cubic perovskite cesium cadmium trichloride, ε_biax = +3% in the (001) plane, all other strains zero / PBE0@PBE / computed electronic band gap: 3.74 eV; vs experimental value: unstrained CsCdCl3 (P63/mmc): optical gap 4.75 eV (optical absorption)
tetragonal BaTiO3 (space group P4mm) / HSE06 / computed electronic band gap: 3.18 eV; vs experimental value: band gap 3.05 eV (ceramic, 298 K)
diantimony triselenide (Sb2Se3), freestanding sheet / HSE06 / computed electronic band gap: 0.99 eV
Ni3Ag3Sn2 (space group P4mm, tetragonal) / vdW-DF-cx / computed electronic band gap: 0.00 eV
cubic SrF2 (space group Fm-3m), +0.5% biaxial strain in the (110) plane / GW (G0W0 from PBE) / computed electronic band gap: 10.16 eV
TiSn2S5Se (space group P3m1, trigonal) / HSEsol (remark: doubtful: the step to a band edge, which was taken from another method's bands, may not hold here) / computed electronic band gap: 0.67 eV
Sr2NbTiO6 (space group I4/m, tetragonal) / revPBE / computed electronic band gap: 0.00 eV
Ti2TaWCo8 (space group R3m, rhombohedral), biaxial ε∥ = +1%, (0001) plane / GGA-PBE / computed electronic band gap: 0.00 eV
AgCuAl2 (space group Pmm2, orthorhombic), uniaxial strain ε = +4.5% along [001] / GGA-PBE / computed electronic band gap: 0.00 eV
MgCdW2O8 (space group P2, monoclinic), uniaxial strain ε = +2.4% along [001] / GGA-PBE / computed electronic band gap: 3.05 eV
LaAgTi2O6 (space group P4/mmm, tetragonal), biaxial ε∥ = +3.6%, (001) plane / HSEsol / computed electronic band gap: 3.07 eV
Hf2TiMoSi4 (space group Pmmm, orthorhombic), at a pressure of 12 GPa / RPBE / computed electronic band gap: 0.00 eV